DFT results

Crystal & Symmetry & Case & Method & Result & experiment \\
\hline
β-gallium sesquiselenide & - & +4.5% (010) biaxial strain & DFT (PBEsol) & mean atomic volume 26 A^3/atom & unstrained Ga2Se3 (Cc): volume 24.56 Å³/atom (diffraction) \\
Sn2MgBaTe4 & P2/m & - & r²SCAN+SOC & mean atomic volume 34 A^3/atom & - \\
Ga4InAs5 & R3m & - & HSE06 hybrid DFT & ρ 5.310 g/cc; mean distance to the closest neighbouring atom 2.473 Å; a-axis lattice constant 4.077 Å; lattice constant c 50.08 Å; ⟨d⟩ from the As site to its 4 NNs 2.500 Å & - \\
CaAsH & P2_1/m & - & PBEsol+SOC & lowest optical phonon frequency at Γ (imaginary shown as negative) 72.18 cm-1 & - \\